DFT results

Ca4GeN4 (P21/c), +3% biaxial strain in the (010) plane | PET-OMat-S (machine-learned potential) | strain energy 14.81 meV/atom | mean in-plane normal stress in the tension-positive convention 4.728 GPa
ordered MgSn₀.₅Si₀.₅N₂ (#82) | HSE06@PBE | calculated lowest direct bandgap 3.514 eV
BN (#187) | DFT-r2SCAN | density of states within about 0.2 eV of the Fermi energy 0.204 states/eV per atom | mean Fermi speed 9.265 10⁵ m/s
CoPtSi2 (P21) | PET-OMAD-S (machine-learned potential) | mean atomic volume 12.4 Å³ per atom
CoNi₃Ge₂Si₂ (#99), ε_[001] = +1.6%, uniaxial | PBE+rVV10L | density of states within about 0.2 eV of the Fermi energy 0.220 states/eV per atom
ordered Ga₀.₇₅Al₀.₂₅Bi (#160) | DFT-PBE | mean atomic volume 34.1 Å³ per atom
fluorite-type PtGa₂ (#225) | DFT-PBEsol (remark: without LO-TO splitting) | highest phonon wavenumber at q = 0 (without LO–TO splitting) 174 1/cm
ruthenium tungsten oxide (RuWO₅) (#107) | PET-OMat-S (machine-learned potential) | mean atomic volume 17.5 Å³ per atom
SrCo₂ intermetallic (#227), keeping the SrRh₂ lattice | DFT (LDA) | magnetic moment 0.85 Bohr magnetons per atom
CoCuAl₂ intermetallic (#67), ε_biax = +3% in the (001) plane | DFT-PBE (remark: doubtful) | εzz (z normal to the (001) plane) -1.269 %
rock-salt SnSe (#225), keeping the PbSe lattice | DFT-PBE | calculated VBM–CBM gap 0.00 eV [measured: unstrained SnSe (Pnma): band gap 0.9 eV (approximate)]
titanium tungsten silicide (TiWSi₄) (#38), ε_biax = +0.8% in the (001) plane | DFT-PBE | mean atomic volume 14.3 Å³ per atom
barium iron lead oxide (BaFe₂PbO₆) (#123), keeping the SrFe₂PbO₆ lattice | DFT-PBE | mean NN distance 2.088 angstrom | average Ba-site bond length (12 nearest neighbors) 2.760 angstrom
KCO₂ (#55), sheared by +4.5% between the [010] and [001] axes | DFT-PBE | me* 1.49 m_e
Zn3V2O8 (Cmce), +0.8% biaxial strain in the (100) plane | DFT-PBE | mean atomic volume 11.7 Å³ per atom
Hf2Zr2CN3 (Imm2) | DFT-PBEsol | mean atomic volume 11.8 Å³ per atom
HAlO2 (Pa-3) | SevenNet-l3i5 (machine-learned potential) | mean atomic volume 6.9 Å³ per atom [measured: HAlO2 (Pnma): volume 7.38 Å³/atom (diffraction)]
rock-salt ScN | DFT-r2SCAN | arithmetic mean of the Voigt and Reuss shear moduli 169.5 GPa | E_VRH 402.4 GPa | single-crystal elastic constant C11 420.0 GPa | single-crystal elastic constant C12 111.3 GPa | single-crystal elastic constant C44 180.4 GPa
MgYGaO4 (I4mm) | DFT-PBE (remark: doubtful) | c 11.72 angstrom
ordered Mg₀.₅Zn₀.₅O (#123), ε_biax = +3% in the (001) plane | DFT-r2SCAN | strain energy 13.44 meV/atom | mean in-plane normal stress in the tension-positive convention 7.227 GPa
ordered RuGe₀.₅Si₀.₅ (#4), [010] axis strained by +1.5%, remaining dimensions unchanged | DFT-PBE (remark: doubtful: the gap is so narrow that the bands may be crossed or inverted) | calculated VBM–CBM gap 0.09 eV [measured: unstrained RuGe0.5Si0.5 (alloy, P213): band gap 0.2 eV (electrical transport)]
NaCl-type YS | TPSS | mean atomic volume 21.0 Å³ per atom [measured: volume 20.65 Å³/atom (diffraction)]
Y2PCl2F (Pmmm) | DFT-PBEsol | mean atomic volume 24.4 Å³ per atom
Ca₂TiSiO₆ (#123), [110] axis strained by +1%, remaining dimensions unchanged | SevenNet-l3i5+D3(BJ) (machine-learned potential) | strain energy 1.192 meV/atom | uniaxial stress (tension positive) 3.630 GPa